Within DFT-LDA, rhombohedral aluminum monotelluride [R-3m] (initial symmetry C2/m) is found to have a computed bandgap of 0.93 eV.

Within rMGGAC, ZnGa2GeN4 [Pmm2] (on the lattice of ZnGa2SnN4) is found to have a computed bandgap of 0.77 eV. Measurements on unstrained ZnGa2GeN4 (alloy, P63mc) find a band gap of 3.02 eV.

Within BLYP, orthorhombic LaSc₂In₂N₅ [Imm2] is found to have a computed bandgap of 0.87 eV.

rhombohedral magnesium germanium nitride [R3m] (under biaxial strain of +2% in the (10-10) plane) was studied in HSE06 hybrid DFT, where its computed bandgap equals 1.26 eV. When MgGeN2 (Pna21) is measured, the band gap is 4.28 eV (film, optical transmittance).